formula; space group; functional; remark; E_f [eV per atom]; experiment
Rb2V2O3F2; C2/m; PBE+U; -; -2.54; -
Y2Fe2O3S3; P-4m2; PBEsol; -; -1.59; -
Li2Co3BiO8; R-3m; WC; doubtful: it includes the strain energy of another functional's geometry; -1.31; -
ordered MgS0.8Se0.2; R3m; PET-OMat-S (machine-learned potential); -; -1.38; -
AgThCuS3; Cmcm; r2SCAN+D4+SOC; doubtful: it includes the strain energy of another functional's geometry; -1.23; -
MoIrAgCu; P3m1; MACE-MPA-0 (machine-learned potential); -; 0.10; -
TaRe; Cmmm; PBE+SOC; -; -0.19; -
Mg3Au; P6_3/mmc; PBE; -; -0.37; -
ordered GeS0.5Se0.5; R-3m; PBEsol; doubtful: it includes the strain energy of another functional's geometry; -0.24; -
B1 MgSe; -; PET-MAD-S 1.6 (machine-learned potential); -; -1.47; formation enthalpy -293 kJ/mol (powder, tabulated experimental enthalpy)
Fe3AlSi; Pm-3m; PET-OMat-S (machine-learned potential); -; 0.47; -
Nb3S4; P6_3/m; revPBE; doubtful: it includes the strain energy of another functional's geometry; -1.07; -